{"formula": "trigonal Zn3MgO4", "sg": "P3m1", "xc": "DFT (PBEsol)", "calculated bandgap [eV]": 1.01, "experiment": "Mg0.25Zn0.75O (alloy, wurtzite, P63mc): band gap 3.8 eV (film, 300 K, optical absorption)"}
{"formula": "rhombohedral AlInO3", "sg": "R32", "case": "biaxially strained by -2.25% in the (11-20) plane, cell otherwise fixed", "xc": "HSE06@PBE", "calculated bandgap [eV]": 4.22}
{"formula": "orthorhombic VWC2", "sg": "Pmm2", "case": "biaxially strained by -2.25% in the (100) plane, cell otherwise fixed", "xc": "vdW-DF-C09", "calculated bandgap [eV]": 0.00}
{"formula": "cubic caesium aluminate", "sg": "Fd-3m", "case": "biaxially strained by +2% in the (001) plane, cell otherwise fixed", "xc": "DFT (PBEsol)", "calculated bandgap [eV]": 4.05}
{"formula": "tetragonal VTaSe5", "sg": "I4mm", "case": "under 1 GPa", "xc": "DFT (PBE)", "calculated bandgap [eV]": 0.00}
{"formula": "trigonal Cd3BeS2Se2", "sg": "P3m1", "case": "+1% (11-20) biaxial strain", "xc": "PW91", "calculated bandgap [eV]": 0.79}
{"formula": "ferroelectric LiNbO3", "sg": "R3c", "xc": "DFT (PBE)", "calculated bandgap [eV]": 3.54, "experiment": "band gap 4.0 eV (trigonal)"}
{"formula": "GaIn5Se6", "case": "two-dimensional (2D) nanosheet, biaxially strained in plane by -0.75%", "xc": "PBE0@PBE", "calculated bandgap [eV]": 2.97}
{"formula": "monoclinic Ga5InSe4S2", "sg": "Cm", "case": "biaxially strained by +3.6% in the (100) plane, cell otherwise fixed", "xc": "PBE+D3(BJ)", "calculated bandgap [eV]": 0.51}
{"formula": "monoclinic SiSeI2", "sg": "C2/m", "case": "at the lattice parameters of SiSeBr2", "xc": "rev-vdW-DF2", "calculated bandgap [eV]": 0.00}
{"formula": "monoclinic Ti2P2As3Br3", "sg": "Cm", "xc": "DFT (LDA)", "calculated bandgap [eV]": 0.00}
{"formula": "rhombohedral HfGe4SiN8", "sg": "R3m", "case": "-1.6% (10-10) biaxial strain", "xc": "SCAN", "calculated bandgap [eV]": 2.40}
{"formula": "monoclinic Sn2ZrS6", "sg": "C2/m", "case": "-1.5% (001) biaxial strain", "xc": "rev-vdW-DF2", "calculated bandgap [eV]": 0.62}
{"formula": "monoclinic SiGe3O8", "sg": "C2", "xc": "hybrid DFT (HSE06)", "calculated bandgap [eV]": 5.80}
{"formula": "InAlN2", "sg": "Cm", "case": "-1.2% biaxial strain in the (100) plane", "xc": "DFT (PBEsol)", "calculated bandgap [eV]": 1.27, "experiment": "Al0.5In0.5N (alloy, wurtzite, P63mc): optical gap 2.56 eV (film, sputtered on sapphire, degenerate n-type 10^20-10^21 cm-3, Burstein-Moss shifted)"}
{"formula": "MgO", "sg": "Fm-3m", "xc": "DFT (LDA)", "calculated bandgap [eV]": 5.03, "experiment": "band gap 7.8 eV"}
{"formula": "InGa2N3", "sg": "I-4m2", "case": "-2% uniaxial strain along [001]", "xc": "PBE0@PBE", "calculated bandgap [eV]": 2.48}
{"formula": "triclinic NbTaSc2O8", "sg": "P1", "xc": "hybrid DFT (HSE06)", "calculated bandgap [eV]": 4.55}
{"formula": "monoclinic InCuBr4", "sg": "P2/m", "xc": "PBE+D3(BJ)", "calculated bandgap [eV]": 0.36}
{"formula": "ZrHf2S3Se3", "case": "two-dimensional (2D) nanosheet, uniaxial strain of +0.5% parallel to the shortest primitive vector", "xc": "DFT (PBE)", "calculated bandgap [eV]": 0.61}
{"formula": "SnSi2O6", "sg": "C2", "case": "-1.6% biaxial strain in the (001) plane", "xc": "DFT (PBE)", "calculated bandgap [eV]": 3.45}
{"formula": "rhombohedral Al2PSb", "sg": "R3m", "xc": "WC", "calculated bandgap [eV]": 0.31}
{"formula": "α-tellurium(IV) oxide", "sg": "P41212", "case": "under uniaxial strain of -2.4% in the [110] direction", "xc": "HSE06@PBE", "calculated bandgap [eV]": 3.90, "experiment": "unstrained TeO2 (α, P41212): optical gap 3.75 eV"}
{"formula": "CaF2", "sg": "Fm-3m", "xc": "AM05", "calculated bandgap [eV]": 7.38, "experiment": "band gap 12.6 eV"}